First-principles data

According to PET-OMat-S (machine-learned potential), Ba₂CuLiP₂ [No. 187] has a lowest optical phonon at the zone centre (negative if imaginary) of 64.98 cm⁻¹.

At the DFT-HSE06 level, Al₂CoNi [No. 225] shows a computed band gap of 0.0 eV.

According to mBEEF, Mo₂S₃Se₃Ta [No. 8] (remark: doubtful: it includes the strain energy of another functional's geometry) has an energy of formation of -0.7 eV per atom.

According to DFT (LDA), NiAs-type magnesium telluride [No. 194] has a computed smallest direct gap of 1.960 eV. When MgTe (F-43m) is measured, the band gap is 3.6 eV.

At the SevenNet-0 (machine-learned potential) level, Ti2TaNi [Ama2] (remark: without LO-TO splitting) shows a top optical phonon of 235 cm⁻¹.

At the MACE-MPA-0 (machine-learned potential) level, InNiPdSiSr [No. 28] shows a volume of 20 Å³ per atom.

According to DFT-r2SCAN, Cu₂Ge₂U [No. 129] (remark: doubtful: it includes the strain energy of another functional's geometry) has an energy of formation of -0.3 eV per atom.

At the DFT-r2SCAN level, Bi₂CaTl₂ [No. 139] shows a density of states within about 0.2 eV of the Fermi level of 0.470 states/eV per atom and an energy relative to the P63/mmc structure of -11.43 meV/atom.

According to MACE-MPA-0 (machine-learned potential), PtScSi [No. 109] (remark: without LO-TO splitting) has a top optical phonon of 382 cm⁻¹.

At the r²SCAN+rVV10 level, GePb₄Se₂Te₃ [No. 107] shows an energy of formation of -0.4 eV per atom.

At the DFT-PBEsol level, MoO₆Y₃ [No. 148] (remark: doubtful: a missing or small moment may come from starting with too little spin, or none) shows an energy of formation of -3.1 eV per atom.

According to DFT-PBEsol, Na3AuTe2 [I4132] (+3.6% uniaxial strain along [111]) has a mean electron mass of 0.25 electron masses.

According to r²SCAN+rVV10, MnPdPtO6 [P312] has a net moment of 0.3 μB per atom.

At the DFT-PBEsol level, O₄TaTi [No. 119] (ε_biax = +1.6% in the (001) plane, all other strains zero) shows a computed band gap of 0.0 eV.

At the DFT-r2SCAN level, Ca₃Ga₂Ru₂Sr [No. 8] (sheared by +1.12% between the [010] and [100] axes) shows a density of states within about 0.4 eV of the Fermi level of 0.637 states/eV per atom, an energy relative to the unstrained cell of 0.226 meV/atom and a shear stress of 0.207 GPa.

According to DFT-PBEsol, Ta₃W₁₃ [No. 38] (pressure: 10 GPa) has a volume of 16 Å³ per atom.